1. CdZnO$_2$ (P3m1), +1.5% biaxial strain in (10$\bar{1}$0), no Poisson relaxation: DFT-PBEsol average nearest-neighbour interatomic distance 2.036 Å, shortest O–X distance (X in the first shell) 1.958 Å, d$_{max}$ from O to its first coordination shell 2.223 Å
2. SnSi2O6 (C222): DFT-PBEsol V/N 16.2 A^3/atom
3. hexagonal La$_2$O$_3$ (P$\bar{3}$m1): DFT-HSE06 theoretical minimum direct energy gap 5.415 eV; vs expt.: La2O3 (C-form, Ia-3): optical gap 5.6 eV (film, onset of strong absorption, UV absorption edge)
4. Ta$_2$W$_3$CN$_4$ (I4/mmm), in the unit cell of Ta$_2$Nb$_3$CN$_4$: DFT-PBEsol density of states within about 0.2 eV of the Fermi energy 0.570 states/eV per atom
5. CdZn$_4$S$_5$ (R3m), biaxial ε$_∥$ = +1.2%, (10$\bar{1}$0) plane: DFT-PBEsol V/N 20.5 A^3/atom
6. Ta$_3$AlC$_2$ MAX phase, uniaxial strain ∥ [1$\bar{1}$00]: +1%: DFT-PBE density of states within about 0.4 eV of the Fermi energy 0.216 states/eV per atom, strain energy 1.643 meV/atom, σ (uniaxial, tension positive) 3.791 GPa
7. Hf$_2$NS (P4/mmm): PET-MAD-S 1.6 (machine-learned potential) E$_f$ -1.29 eV/atom
8. Ruddlesden-Popper Sr$_2$TiO$_4$ (I4/mmm), biaxial ε$_∥$ = +2%, (110) plane: LAK theoretical bandgap 2.53 eV; vs expt.: unstrained Sr2TiO4 (I4/mmm): band gap 3.5 eV (powder, UV-Vis against BaSO4)
9. NbTaMo2 (Fm-3m), on the lattice of NbWMo2: DFT-r2SCAN density of states within about 0.2 eV of the Fermi energy 0.541 states/eV per atom, average Fermi velocity 8.586 10⁵ m/s
10. GeSi$_5$ (Imm2), strained +2.4% in shear between [100] and [001]: DFT-PBEsol harmonic average of the effective mass of holes over crystal directions 0.204 m_0, strain energy 2.637 meV/atom, τ$_{shear}$ 1.714 GPa
11. YLuO3 (P-3m1): DFT-PBE V/N 13.2 A^3/atom
12. Hf4S5SeTe2 (P3m1), on the lattice of Mo4S5SeTe2: r2SCAN+rVV10 (remark: doubtful) density of states within about 0.4 eV of the Fermi energy 0.492 states/eV per atom